AlCTi2 (R-3m), -1.5% biaxial strain in the (11-20) plane
functional: r2SCAN
density of states within about 0.2 eV of the Fermi level: 0.320 states/eV per atom
mean Fermi velocity: 4.391 10⁵ m/s
energy relative to the unstrained cell: 6.815 meV/atom
mean in-plane stress, positive in tension: -5.323 GPa

SnV2 (I4/mmm), +2% biaxial strain in the (100) plane
functional: LDA
density of states within about 0.2 eV of the Fermi level: 0.609 states/eV per atom
mean Fermi velocity: 3.598 10⁵ m/s
energy relative to the unstrained cell: 9.911 meV/atom
mean in-plane stress, positive in tension: 5.242 GPa

Al2C (P63/mmc)
functional: rVV10
remark: doubtful
density of states within about 0.2 eV of the Fermi level: 0.050 states/eV per atom

L10 FeNi, +3% uniaxial strain along [100], other dimensions held
functional: LDA
density of states within about 0.2 eV of the Fermi level: 0.759 states/eV per atom
mean Fermi velocity: 3.804 10⁵ m/s
spin polarisation near the Fermi level: -11.08 %
largest spin moment on one atom: 2.350 μB
uniaxial stress, positive in tension: 11.09 GPa
lab value: unstrained Fe0.5Ni0.5 (alloy, Fm-3m): ordered moment 2.54 μB (single crystal, for Fe, 300 K, disordered, neutron scattering)

MoP3SnTa3 (Amm2), on the lattice of Ta3MoAsP3
functional: WC
density of states within about 0.2 eV of the Fermi level: 0.397 states/eV per atom

Nb3Mo3SnGe (R3)
functional: optB88-vdW
density of states within about 0.2 eV of the Fermi level: 0.420 states/eV per atom

Ge3Pb2Si (Cm)
functional: HSE12s
density of states within about 0.2 eV of the Fermi level: 0.043 states/eV per atom

CInTi3 (Cmmm)
functional: r2SCAN+D3(BJ)
density of states within about 0.2 eV of the Fermi level: 0.531 states/eV per atom

N3Sc2Ti (Immm), on the lattice of Sc2ZrN3
functional: r2SCAN
density of states within about 0.2 eV of the Fermi level: 0.274 states/eV per atom
Drude plasma energy (mean over directions): 4.568 eV
resistivity times mean free path, ρλ (mean over directions): 14.05 10⁻¹⁶ Ω m²

Au4Cr (I4/m)
functional: r2SCAN
remark: not the ground state
density of states within about 0.2 eV of the Fermi level: 0.389 states/eV per atom
spin polarisation near the Fermi level: 21.31 %
largest spin moment on one atom: 3.921 μB
lab value: ordered moment 3.2 μB (Au4X structure, for Cr, literature magnetic measurement)

Ga2Pt2ScZn2 (R-3m)
functional: r2SCAN
density of states within about 0.2 eV of the Fermi level: 0.350 states/eV per atom

Cu2Rh (I4/mmm)
functional: HSEsol
density of states within about 0.2 eV of the Fermi level: 0.587 states/eV per atom
mean Fermi velocity: 5.224 10⁵ m/s

MgAgPdAu (Pmmm)
functional: LDA
density of states within about 0.2 eV of the Fermi level: 0.194 states/eV per atom
mean Fermi velocity: 8.887 10⁵ m/s

Ga2RhRu (P4/mmm)
functional: HSE06
density of states within about 0.2 eV of the Fermi level: 0.198 states/eV per atom
mean Fermi velocity: 10.72 10⁵ m/s

In3Zr (I4/mmm), +1.2% biaxial strain in the (001) plane
functional: LDA
density of states within about 0.2 eV of the Fermi level: 0.372 states/eV per atom
mean Fermi velocity: 6.015 10⁵ m/s
energy relative to the unstrained cell: 3.457 meV/atom
mean in-plane stress, positive in tension: 2.405 GPa

AgAu2Ga2Y (P-3m1)
functional: r2SCAN
density of states within about 0.2 eV of the Fermi level: 0.441 states/eV per atom
Drude plasma energy (mean over directions): 6.012 eV
Drude plasma energy (in the basal plane): 6.186 eV
Drude plasma energy (along c): 5.646 eV
resistivity times mean free path, ρλ (mean over directions): 11.05 10⁻¹⁶ Ω m²
resistivity times mean free path, ρλ (in the basal plane): 10.69 10⁻¹⁶ Ω m²

C3TiVW (P3m1)
functional: HSE12s
density of states within about 0.2 eV of the Fermi level: 0.351 states/eV per atom

Co2NbSi3 (P-4m2)
functional: PBEsol
density of states within about 0.2 eV of the Fermi level: 0.454 states/eV per atom
shear modulus (Hill average): 80.99 GPa
Young's modulus (Hill average): 213.1 GPa
elastic constant C11: 295.9 GPa
elastic constant C12: 141.8 GPa
elastic constant C13: 136.2 GPa

Mo2Zn (P-3m1)
functional: vdW-DF2
density of states within about 0.2 eV of the Fermi level: 0.410 states/eV per atom
mean Fermi velocity: 5.595 10⁵ m/s

Sr2GaAl (R3m)
functional: HSE06+D3(BJ)
density of states within about 0.2 eV of the Fermi level: 0.346 states/eV per atom
shear modulus (Hill average): 17.86 GPa
Young's modulus (Hill average): 44.35 GPa
elastic constant C11: 81.53 GPa
elastic constant C12: 13.25 GPa
elastic constant C13: 8.79 GPa

MgCuAl (Imma)
functional: optB88-vdW
density of states within about 0.2 eV of the Fermi level: 0.249 states/eV per atom

GeSiTi2 (Cmmm)
functional: HSE12
density of states within about 0.2 eV of the Fermi level: 0.362 states/eV per atom
mean Fermi velocity: 4.642 10⁵ m/s

AlCu4Ti (Cmmm)
functional: HSE06
density of states within about 0.2 eV of the Fermi level: 0.225 states/eV per atom

AuNi2Y3 (P4/mmm)
functional: HSE06
density of states within about 0.2 eV of the Fermi level: 0.534 states/eV per atom

MgPt2In (Cmcm)
functional: LDA
density of states within about 0.2 eV of the Fermi level: 0.246 states/eV per atom

Ge2Sr (I4_1/amd)
functional: LDA
density of states within about 0.2 eV of the Fermi level: 0.352 states/eV per atom

CoFe5 (Cmmm), on the lattice of Fe5Ir
functional: v2-sregTM
density of states within about 0.2 eV of the Fermi level: 0.563 states/eV per atom
spin polarisation near the Fermi level: -38.92 %
largest spin moment on one atom: 2.670 μB

AsCd2P2Pb2Sb (C2)
functional: SCAN+rVV10
density of states within about 0.2 eV of the Fermi level: 0.042 states/eV per atom

CaAg4P2 (Cmmm), +1.6% biaxial strain in the (001) plane
functional: HSE06
density of states within about 0.2 eV of the Fermi level: 0.201 states/eV per atom
energy relative to the unstrained cell: 4.032 meV/atom
mean in-plane stress, positive in tension: 2.064 GPa

AlCuPdZr (F-43m)
functional: r2SCAN
density of states within about 0.2 eV of the Fermi level: 0.379 states/eV per atom
mean Fermi velocity: 4.715 10⁵ m/s
Drude plasma energy (mean over directions): 3.834 eV
resistivity times mean free path, ρλ (mean over directions): 17.27 10⁻¹⁶ Ω m²

IrMnNiV (Pmmm), +2% uniaxial strain along [100], other dimensions held
functional: WC
remark: doubtful
density of states within about 0.2 eV of the Fermi level: 0.976 states/eV per atom
mean Fermi velocity: 2.841 10⁵ m/s
spin polarisation near the Fermi level: -4.64 %
largest spin moment on one atom: 2.571 μB

PdTa2 (I4/mmm)
functional: r2SCAN+SOC
density of states within about 0.2 eV of the Fermi level: 0.895 states/eV per atom
mean Fermi velocity: 3.933 10⁵ m/s